First-principles data

formula; space group; case; experiment; functional; remark; result
orthorhombic YAlO3; -; -; YAlO3 (P63/mmc): volume = 12.34 Å³/atom (diffraction); r²SCAN+D3(BJ); -; V/N 10.1 Å³ per atom
BeGaAlSe4; I-4, tetragonal; +0.8% isotropic strain within the (001) plane; -; DFT-PBEsol; -; V/N 22.1 Å³ per atom
Ag2Mg2In2TeSe5; P1; -; -; DFT-r2SCAN; without LO-TO splitting; maximum zone-center phonon frequency (no LO-TO splitting) 296 cm^-1
Cu2HgIn2Se5; Cm, monoclinic; -; -; DFT-PBEsol; -; "G_H 20.43 GPa; aggregate Young's modulus Y (VRH) 55.05 GPa; Poisson's ratio (Hill) 0.348; aggregate compressional wave velocity V_P 3.716 km/s; transverse sound velocity v_t of the polycrystalline aggregate 1.796 km/s; θ_D from elastic constants 205.6 K"
VFe2Rh; I4/mmm, tetragonal; -; -; DFT-PBEsol; doubtful; "C12 199.0 GPa; C13 127.1 GPa; C33 251.2 GPa; C44 158.3 GPa; maximum local spin moment 1.294 μB; Poisson's ratio (Hill) 0.255"
NbCo3Al2; P4/mmm, tetragonal; under 5 GPa; -; SevenNet-0 (machine-learned potential); -; wavenumber of the lowest-lying optical phonon at the Brillouin zone centre (negative if imaginary) 85.14 cm^-1
YScLu4Ta2O14; C2/m, monoclinic; -; -; r²SCAN+D3(BJ); -; effective mass of electrons 1.15 m_e
BaSrFe4P4; Cmmm, orthorhombic; -; -; DFT-PBEsol; -; "average DOS within approximately ±0.4 eV of the Fermi level 0.599 states/eV per atom; ΔH_mix relative to BaFe2P2 (I4/mmm) and SrFe2P2 (I4/mmm) 11.16 meV per atom"
Y6CN2O3; C2/m, monoclinic; -; -; BEEF-vdW; -; V/N 14.8 Å³ per atom
Ta4GaGeC2; P-6m2, hexagonal; -; -; PET-OMat-S (machine-learned potential); -; wavenumber of the lowest-lying optical phonon at the Brillouin zone centre (negative if imaginary) 62.90 cm^-1
FeCoNi2; P4/mmm, tetragonal; -; -; DFT-PBEsol; -; "C12 207.6 GPa; C13 171.0 GPa; C33 348.3 GPa; C44 158.1 GPa; maximum local spin moment 2.715 μB; Poisson's ratio (Hill) 0.285"
Ca2In3GaTe8; Pm; -; -; DFT (LDA); -; effective mass of electrons 0.29 m_e